In the lab, unstrained GaMnCo2 (L2_1 full Heusler, Fm-3m) shows a band gap of 0 eV (metallic, no gap). full-Heusler GaMnCo₂ (+3% [111] uniaxial strain) was studied in PBEsol, where its calculated band gap equals 0.00 eV. Pt₂BaBAs (I4mm) was studied in r2SCAN, where its resistivity times mean free path, ρλ (along c) equals 117.1 10⁻¹⁶ Ω m². Within GLLB-SC, CsS (Immm) is found to have a calculated smallest direct gap of 4.151 eV. Within revTPSS, MoVN (P31m) is found to have a density of states within about 0.2 eV of the Fermi level of 0.774 states/eV per atom. Within PBEsol, BiYNa₂Te₃Se (Pm) (remark: without LO-TO splitting) is found to have a top optical phonon of 179 cm-1. PbSrBrCl₃ (Pmm2) was studied in r2SCAN, where its highest zone-centre vibration of the computed cell equals 189.6 cm⁻¹. Within HSE12s, Mo₃WN₄ (P3̄m1) is found to have a density of states within about 0.2 eV of the Fermi level of 0.266 states/eV per atom. Ru₂FeYLa₂Si₆ (C2) was studied in r2SCAN, where its mean distance from Fe to its 6 nearest neighbours equals 2.321 Å and its mean distance from Ru to its 6 nearest neighbours equals 2.445 Å. AgFeBa₂ (R3m) (in the Ba₂FeLi lattice) was studied in r2SCAN, where its density of states within about 0.4 eV of the Fermi level equals 0.915 states/eV per atom and its largest spin moment on one atom equals 3.228 μB. InCoFeTi (F4̄3m) was studied in PET-OMAD-S (machine-learned potential), where its volume equals 13.3 Å³/atom. In2AlP2Sb (Cm) was studied in PET-OMat-S (machine-learned potential), where its energy of formation equals -0.25 eV/atom. Within HSE06+BSE, AgNa₂PO₄ (I4̄2m) is found to have a binding energy of the lowest direct exciton of 1.547 eV, an energy of the lowest bright exciton of 3.379 eV and a refractive index at 589 nm with excitons of 1.767. cubic boron monoarsenide (12 GPa) was studied in PBEsol, where its static permittivity equals 9.8. Within r2SCAN, SnZrBa₂O₆ (Fm3̄m) is found to have a mean electronic relative permittivity of 4.275, a long-wavelength refractive index (mean over directions) of 2.068 and a birefringence (extraordinary less ordinary index) of 0.000. Within HSE06, Sr2Au3Ga (Pmm2) is found to have a bulk modulus of 46 GPa. TaTi₅Sb₂ (P4̄m2) was studied in HSE06, where its volume equals 17.6 Å³/atom. Within PBEsol, Cd₂SnSiBi₄ (I4̄) is found to have an elastic Debye temperature of 140.9 K. Within rVV10, Sn₃GeSe₄ (Pm) is found to have a volume of 27.9 Å³/atom. Within AM05, Fe3GaSi2 (P6/mmm) (+1.6% biaxial strain in the (0001) plane, other dimensions held) is found to have a net moment of 0.00 μB/atom. Within LDA, Al₄P₃As (I4̄2m) (-1.2% [001] uniaxial strain) is found to have a calculated band gap of 1.23 eV. As measured, ZnSe (F-43m) has a volume of 22.76 Å³/atom (diffraction). Within r2SCAN0, ZnSe (P42/mnm) is found to have a volume of 23.8 Å³/atom. WYMgSrO₆ (Cm) was studied in SCAN, where its density of states within about 0.2 eV of the Fermi level equals 0.453 states/eV per atom. CuNa₂AsS₄ (I4̄2m) was studied in HSE06, where its energy of formation equals -0.59 eV/atom. Within PBEsol, WTa₃CN₃ (Pm) is found to have a lattice constant a of 5.060 Å, a lattice constant b of 2.920 Å, a lattice constant c of 5.723 Å, a density of 15.33 g/cm³, a mean distance to the nearest neighbour of 2.192 Å and a β of the conventional cell of 90.01 °.